DFT results

According to DD-PBE0, LaYO3 (lanthanum yttrium oxide) (R-3) has a calculated minimum direct band gap of 6.465 eV.
According to HSEsol, MgZn5O6 (magnesium zinc oxide) (P-3m1) (at 6 GPa) has a calculated minimum direct band gap of 3.291 eV.
According to DFT-PBEsol, intermetallic MgTaIrZn (F-43m) (remark: doubtful: the gap is so narrow that the bands may be crossed or inverted) has a calculated minimum direct band gap of 0.816 eV.
According to PBEsol0, Sr2AuP (strontium gold phosphide) (R3m) has a calculated minimum direct band gap of 1.625 eV.
According to WC, MgHg2S3 (Cc) (+3.6% uniaxial strain along [010]) has a calculated minimum direct band gap of 0.647 eV.
As measured, unstrained CaO (NaCl type, Fm-3m) has a smallest direct gap of 6.88 eV (single crystal, 2 K, direct gap at X point). According to DFT-PBEsol, rock-salt CaO (Fm-3m) (+3% shear strain between [110] and [001]) has a calculated minimum direct band gap of 3.864 eV.
According to GLLB-SC, GaPSSe3 (P1) (+1.5% biaxial strain in the (001) plane) has a calculated minimum direct band gap of 3.353 eV.
According to r2SCAN+rVV10, Zn2InPN4 (I-4) has a calculated minimum direct band gap of 2.303 eV.
In the lab, BaAl2O4 (P63) shows an optical gap of 6.5 eV (roughly, at 10 K, by ultraviolet excitation spectroscopy, on a powder). According to DFT-HSE06, BaAl2O4 (barium aluminum oxide) (Ama2) (-1% biaxial strain in the (001) plane) has a calculated minimum direct band gap of 5.605 eV.
At the DFT-HSE06 level, MgSSeZn (P1) (-2.4% biaxial strain in the (001) plane) shows a calculated minimum direct band gap of 2.871 eV.
At the WC level, CdSSeTeZn2 (Cm) shows a calculated minimum direct band gap of 0.432 eV.
According to DSH, FMg2N (I4_1/amd) (at 20 GPa) has a calculated minimum direct band gap of 5.471 eV.
At the BEEF-vdW level, Sn2Ge3S2Se3 (R3m) (remark: doubtful: the gap is so narrow that the bands may be crossed or inverted) shows a calculated minimum direct band gap of 0.405 eV.
At the DFT-HSE06 level, SrCa2F6 (P-31m) shows a calculated minimum direct band gap of 8.816 eV.
At the LDA (VWN)+SOC level, BrH2La (R-3m) (at 1.5 GPa) shows a calculated minimum direct band gap of 2.576 eV.
According to DD-PBE0, GeO6Sc2Zn (R3) (+5.4% shear strain between [11-20] and [1-100]) has a calculated minimum direct band gap of 5.797 eV.
At the DFT-PBEsol level, RbSrIrH6 (rubidium strontium iridium hydride) (F-43m) (on the lattice of CsSrIrH6) shows a calculated minimum direct band gap of 3.009 eV.
According to DFT-r2SCAN, MgCdHg2Te4 (P3m1) has a calculated minimum direct band gap of 0.374 eV.
According to DFT (LDA), BGaP2 (P-4m2) (+1.6% uniaxial strain along [100]) has a calculated minimum direct band gap of 0.442 eV.
At the DFT-HSE06 level, CsLaSTe (R3m) shows a calculated minimum direct band gap of 2.837 eV.
According to B3LYP, Be4CN8Si3 (C2) (-3.6% uniaxial strain along [001], other dimensions held) has a calculated minimum direct band gap of 5.638 eV.
At the DD-RSH-CAM level, AlB3N4 (P-4m2) (+3% uniaxial strain along [110]) shows a calculated minimum direct band gap of 5.478 eV.
At the DD-RSH-CAM level, BaCaO6RaSe (F-43m) (on the lattice of BaRaCaTeO6) shows a calculated minimum direct band gap of 5.188 eV.
At the M06-SX level, AsCl5Rb2 (I4mm) shows a calculated minimum direct band gap of 4.636 eV.
At the r2SCAN+D3(BJ) level, Br6PRb (C2/m) (+3% biaxial strain in the (001) plane) shows a calculated minimum direct band gap of 0.987 eV.
According to DFT-HSE06, O4SiTi (Pmc2_1) has a calculated minimum direct band gap of 3.968 eV.
In experiments on AgGa0.5In0.5Te2 (alloy, I-42d), the band gap is 1.12 eV (film, 295 K, optical absorption edge). According to GLLB-SC, Ag2InGaTe4 (silver indium gallium telluride) (I-4) has a calculated minimum direct band gap of 0.760 eV.
At the optB86b-vdW level, Cd5STe5Zn (P3m1) shows a calculated minimum direct band gap of 0.242 eV.
At the evGW0@PBEsol level, Rb4Li2BiSb (rubidium lithium bismuth antimonide) (Amm2) (-3% uniaxial strain along [001]) shows a calculated minimum direct band gap of 1.387 eV.
As measured, unstrained AlP (zincblende, F-43m) has a smallest direct gap of 3.63 eV (at zone centre, extrapolated to 0 K). According to DFT-HSE06, zinc-blende AlP (F-43m) (+1% biaxial strain in the (110) plane, other dimensions held) has a calculated minimum direct band gap of 4.021 eV.
At the DFT-r2SCAN level, B3P2Sb (P3m1) (-0.75% biaxial strain in the (0001) plane) shows a calculated minimum direct band gap of 1.869 eV.
At the AM05 level, SnWO5 (tin tungsten oxide) (Cm) shows a calculated minimum direct band gap of 1.214 eV.